First-principles data

- Ag$_{2}$PbSe$_{3}$ (Cc, monoclinic), (1 1 1) surface: r2SCAN+rVV10 (remark: perhaps lowered by a distortion) surface energy 0.38 J/m^2
- V5Ga2C3 (R-3m): r²SCAN elongation of the Wulff shape 1.23, particle flatness (Wulff model) 1, proportion of the equilibrium particle surface occupied by the dominant facet type 47 %, area-averaged γ of the equilibrium crystal shape (ECS) 2.23 J/m^2, nanoparticle formation energy (size 5 nm) -0.389 eV atom⁻¹, sphericity (Wulff construction) 0.90
- rock-salt cadmium(II) selenide, no spin: r2SCAN+rVV10 crystal density 7.03 g/cm3, cohesive energy 2.68 eV atom⁻¹, electronic DOS g(E$_{F}$) 0.043 per eV per atom; vs measured: CdSe (P63mc): cohesive energy 484 kJ/mol (heats of formation); CdSe (hexagonal, P63mc): density 5.67 g/cm³
- CeCu₂Na₂Te₄ (C2/m): r2SCAN+rVV10 (remark: the magnetic order is undecided) total magnetic moment per atom 0.00 μB/atom
- MgSe$_{4}$SiTl$_{2}$ (I$\bar{4}$2m, tetragonal): HSE06 valence band complexity factor N$_{v}$*K* from HSE06 3.0, minimum effective mass of holes over all directions at the HSE06 level 0.40 mₑ, HSE06 hole effective mass along the heaviest direction 2.85 mₑ, HSE06 minimum direct VB1–VB2 splitting near the VBM 0.57 eV, assured hole Fermi surface complexity factor (HSE06) 3.0, assured hole DOS mass m$_{dh}$ calculated with the HSE06 hybrid functional 1.18 mₑ
- B2 CuY, (2 1 1) surface: r²SCAN surface energy 1.27 J/m^2
- Co$_{2}$O$_{4}$Sr (P2$_{1}$/m, monoclinic): HSE06 theoretical energy gap 2.73 eV
- AlSc$_{2}$Se (Cmcm, orthorhombic): r²SCAN crystal density 3.93 g/cm3, E$_{compound}$ − E$_{competing}$ phases 13 meV/atom, cohesive energy 4.69 eV atom⁻¹, electronic DOS g(E$_{F}$) 0.48 per eV per atom
- Ge$_{3}$Ru$_{2}$ (P$\bar{4}$c2, tetragonal): evGW0 theoretical energy gap 0.90 eV; vs measured: band gap 0.34 eV (high-temperature, thermal gap)
- alpha-titanium silicocarbide: r²SCAN compression modulus 194 GPa; vs measured: bulk modulus 185.6 GPa
- KMo$_{3}$Te$_{3}$ (P6$_{3}$/m, hexagonal): r²SCAN compression modulus 30 GPa
- KInTe2 (I4/mcm): r2SCAN+rVV10 modulus of rigidity 14 GPa, modulus of elasticity in tension 34.5 GPa
- Ba$_{3}$In$_{2}$O$_{6}$ (I4/mmm, tetragonal): r²SCAN hole self-trapping energy 0.18 eV, separation between the STH level and the top of the valence band 0.84 eV
- AsCdP (Pna2$_{1}$, orthorhombic): r²SCAN crystal density 4.78 g/cm3, E$_{compound}$ − E$_{competing}$ phases 26 meV/atom, cohesive energy 2.59 eV atom⁻¹
- magnesium trifluoromethanesulfonate (MgC$_{2}$S$_{2}$O$_{6}$F$_{6}$) (R$\bar{3}$, rhombohedral): HSE06+D3 total magnetic moment per atom 0.00 μB/atom
- Mn$_{2}$Ni (I4/mmm, tetragonal): r²SCAN V/N 13.1 Å^3/atom